DFT results

Ta$_{3}$VC$_{4}$ [Pm$\bar{3}$m, #221] / PET-MAD-S 1.6 (machine-learned potential) / formation energy per atom -0.68 eV/atom
LuNi4Al [F-43m] / DFT (PBEsol) (remark: without LO-TO splitting) / highest Γ-point phonon frequency 360 cm⁻¹
SrSe$_{3}$ [Pc, #7] / r2SCAN meta-GGA (remark: doubtful) / total (electronic + ionic) dielectric constant 11.1
WPtRu [P4/nmm, #129] / r2SCAN meta-GGA (remark: doubtful) / basal-plane ρ$_{e}$-ph at 300 K 9.006 μΩ-cm
Cs3Li2Cl5 [Imm2] / r2SCAN meta-GGA (remark: without LO-TO splitting) / highest Γ-point phonon frequency 409 cm⁻¹
PbMoF$_{6}$ [R$\bar{3}$, #148] / HSE06 hybrid DFT / formation energy per atom -2.57 eV/atom
BaPdH$_{6}$ [R$\bar{3}$m, #166] / DFT (PBEsol) / calculated VBM–CBM gap 1.93 eV
NiCu$_{5}$Sn$_{2}$ [Amm2, #38] / DFT (PBEsol) (remark: without LO-TO splitting) / highest Γ-point phonon frequency 230 cm⁻¹
IrGaO4 [Cmmm] / rMS-RPBEl / calculated VBM–CBM gap 0.00 eV
Ca$_{3}$Hf$_{2}$ZrN$_{6}$ [C2/m, #12] / SOGGA / formation energy per atom -1.71 eV/atom
BaLaTe$_{2}$ [R$\bar{3}$m, #166], -1% biaxial strain in the (0001) plane / DFT (PBEsol) / calculated VBM–CBM gap 0.00 eV
Ti$_{5}$MoSb$_{2}$ [P$\bar{4}$m2, #115] / HSE06 hybrid DFT / formation energy per atom -0.40 eV/atom
ScAgTe$_{2}$ [P$\bar{4}$m2, #115] / r2SCAN+D3(BJ) / formation energy per atom -0.84 eV/atom
CaSc2O4 [Fd-3m] / MS0 / volume 13.6 Å³ per atom; vs experiment: CaSc2O4 (Pnma): volume = 11.80 Å³/atom (diffraction)
SiP (silicon phosphide) [R$\bar{3}$m, #166], +2% biaxial strain in the (0001) plane, other dimensions held / sX-LDA / calculated E$_{g}$ (direct) 1.840 eV; vs experiment: unstrained SiP (Cmc21): band gap = 1.71 eV
Zr3Ge2Sn [P3m1] / r2SCAN meta-GGA / electronic density of states near the Fermi level (within about 0.4 eV) 0.626 states/eV per atom